formula, symmetry, system, theory, remark, result, observed
K2BrF, P4/mmm, -, DFT-PBEsol, -, Debye temperature from elastic constants 219.2 K, -
Hf2NbCN2, I4mm, -, DFT-PBEsol, -, atomic volume 11.3 Å³/atom, -
InSbNAs, P3m1, on the lattice of InGaNAs, DFT (LDA), -, DOS within ~0.2 eV of E_F 0.351 states/eV per atom, -
YCuAs2, P4/nmm, -, PET-OMAD-S (machine-learned potential), -, compression modulus 94 GPa, -
Ta2RuCu, I4/mmm, -, DFT-PBEsol, -, "elastic modulus C13 192.5 GPa; elastic modulus C33 346.8 GPa; elastic modulus C44 111.4 GPa; ħω_p (directional average) 5.722 eV; intraband plasma frequency ω_p (E ∥ ab) 5.817 eV; ħω_p,c 5.527 eV", -
Y2ScAlN4, R-3m, -, DFT-PBEsol, -, compression modulus 192 GPa, -
YAlN2, P3m1, -, GW (G₀W₀@PBE), -, computed minimum direct band gap 3.410 eV, -
Ru2Ir, P-3m1, -, LDA+SOC, -, DOS within ~0.2 eV of E_F 0.922 states/eV per atom; average Fermi velocity 5.860 10⁵ m/s, -
wurtzite InN, P63mc, under uniaxial strain of +2.4% in the [11-20] direction, PBEsol on HSE06 bands+SOC, doubtful, hole mobility along the stress direction at 300 K 49.93 cm² V⁻¹ s⁻¹, "unstrained InN (wurtzite, P63mc): hole mobility 30 cm²/(V s) (300 K)"
ScPt, Pm-3m, on the lattice of ScRu, DFT (LDA), -, DOS within ~0.2 eV of E_F 0.573 states/eV per atom; average Fermi velocity 7.970 10⁵ m/s, -
wurtzite BP, P63mc, at 2 gigapascals, GFN1-xTB (tight binding), -, directionally averaged hole effective mass (harmonic mean) 0.297 m_e, -
LaAuGe, P63mc, (0001)-plane biaxial strain: +1.5%, r2SCAN+SOC, -, elastic strain energy 5.266 meV per atom; average of the two in-plane principal stresses (tension taken as positive) 2.394 GPa, -
NiPd, I41/amd, -, EAM (force field), -, elastic modulus C44 70.45 GPa; Poisson's ratio (Voigt–Reuss–Hill average) 0.367, -
half-Heusler TiNiGe, F-43m, -, DFT (LDA), -, atomic volume 14.2 Å³/atom, -
CuScO2, R-3m, in the CuGaO2 lattice, HSE03, -, computed minimum direct band gap 3.004 eV, "unstrained CuScO2 (3-layer polytype, R-3m): optical gap 3.88 eV (powder, UV-vis absorption spectra)"
tetragonal MgF2, -, at 6 gigapascals, GLLB-SC, -, computed minimum direct band gap 13.01 eV, MgF2 (P42/mnm) at ambient pressure: band gap 12.4 eV (reflectance)